Calculated properties

ordered GaTeCl0.5Br0.5 (space group P1), Cm ordered phase; r2SCAN+D4; average volume per atom: 32.3 Å^3/atom
Y6As5S (space group C2/m), +3% biaxial strain in the (001) plane, other dimensions held; DFT (LDA); computed E_g: 0.00 eV
Ga2Al5Sb7 (space group R3m); hybrid DFT (HSE06); computed E_g: 1.29 eV
molybdenum chromium germanide MoCr2Ge (space group Ama2); mBEEF (remark: doubtful: it includes the strain energy of another functional's geometry); enthalpy of formation: 0.05 eV atom⁻¹
Ta2Al3Ti2 intermetallic (space group R-3m); rVV10; average volume per atom: 16.7 Å^3/atom
HfZr2Mg3 (space group I4/mmm); DFT (PBEsol); average volume per atom: 20.9 Å^3/atom
mercury iodide HgI (space group I4/mmm), (001) biaxial strain, ε = -3%; vdW-DF-cx (remark: doubtful: it relaxed to a cell whose proportions differ from the given one's by over 8%); average volume per atom: 31.8 Å^3/atom; vs experiment: unstrained HgI (I4/mmm): volume = 35.39 Å³/atom (diffraction)
Ge2Sn4Se5Te (space group P3m1); DFT (r2SCAN); enthalpy of formation: -0.30 eV atom⁻¹
RuAgCu2 intermetallic (space group P2/m), (001) biaxial strain, ε = +3.6%; DFT (r2SCAN); lattice parameter along the a axis: 4.872 Å; unit-cell parameter b: 2.637 Å; unit-cell parameter c: 4.849 Å; D_calc: 9.801 g/cc; mean nearest-neighbour distance: 2.637 Å; shortest Cu nearest-neighbour distance: 2.637 Å
C10H8Br2F2Sb2Pt (space group P-1); HSE06+D3; distance from C to its farthest first-shell neighbor: 1.398 Å
FeCu2Ga intermetallic (space group Fm-3m), external pressure of 6 GPa; PBEsol+DMFT; computed E_g: 0.00 eV
Zr3Si2GeN8 (space group Cm), at 10 GPa; DFT (r2SCAN); orientationally averaged effective hole mass (harmonic average): 0.812 m_e
LaFeNb2O7Cl (space group P4/mmm); DFT (r2SCAN); net magnetic moment μ: 0.34 μ_B/atom
calcium silver tin sulfide CaAg2SnS4 (space group I222); DFT (r2SCAN); average volume per atom: 23.7 Å^3/atom
NbSnSi6C4Ge4 (space group Amm2); DFT (LDA) (remark: doubtful: it includes the strain energy of another functional's geometry); enthalpy of formation: 0.31 eV atom⁻¹
Cs4Ag2AsBi (space group Amm2); hybrid DFT (HSE06); computed lowest direct band-gap energy E_dir: 1.403 eV; orientationally averaged effective hole mass (harmonic average): 1.355 m_e